compound; space group; case; functional; remark; result; observed
CaMnSn; P4/nmm; on the lattice of CaRhSn; r2SCAN meta-GGA; -; magnetic moment 1.4 μB/atom; -
RbHgAlF6; P312; -; r²SCAN+rVV10; -; formation energy -3.0 eV/atom; -
MgPtPd₂; P4/mmm; -; PET-OMAD-S (machine-learned potential); -; lowest optical phonon at the zone centre (negative if imaginary) 137.2 cm⁻¹; -
SnCSi; P3m1; -; DFT-LDA; -; lowest optical phonon at the zone centre (negative if imaginary) 53.99 cm⁻¹; -
Ti₂Se; P6₃/mmc; -; optB88-vdW; without LO-TO splitting; highest zone-center phonon 339 cm-1; -
Ni₂Al; Cmc2₁; at 5 GPa; optB86b-vdW; -; volume 11 Å³/atom; -
ScSb₃Se₄TeS; Pm; -; rVV10; -; electron effective mass 0.42 m_e; -
LaAlF₆; Fm3̄m; -; BLYP; -; volume 19 Å³/atom; -
Zn₂HgAsI₃; Pm; +0.8% (010) biaxial strain; r2SCAN meta-GGA; without LO-TO splitting; highest zone-center phonon 253 cm-1; -
Mg₄Pd₃In; P4/mmm; in the Mg₄Ag₃In lattice; vdW-DF-C09; -; density of states within about 0.2 eV of the Fermi level 0.369 states/eV per atom; -
Zn₅SSe₄; R3m; -; DFT (PBEsol); doubtful; "mean electronic relative permittivity 7.164; long-wavelength refractive index (mean over directions) 2.677"; -
Cd₄SSe₂Te; Amm2; -; HSE06 hybrid DFT; -; calculated band gap 1.1 eV; -
HSbS₂; C2/m; +0.8% (010) biaxial strain; DD-PBE0+SOC; -; calculated band gap 2.0 eV; -
H₃F₂; P1; at 3 GPa; rVV10; -; volume 8 Å³/atom; -
Fe₃Ge; Fm3̄m; -; HSE06 hybrid DFT; doubtful: the run may have ended in a false, metastable or unconverged electronic or spin state; "density of states within about 0.2 eV of the Fermi level 0.755 states/eV per atom; spin polarisation near the Fermi level -72.13 %; largest spin moment on one atom 3.033 μB"; Fe3Ge (Pm-3m): ordered moment 2.2 μB (for Fe, magnetization and Mossbauer spectroscopy)
Ti₄AuSiN₂; P6̄m2; -; r2SCAN meta-GGA; -; density of states within about 0.2 eV of the Fermi level 0.428 states/eV per atom; -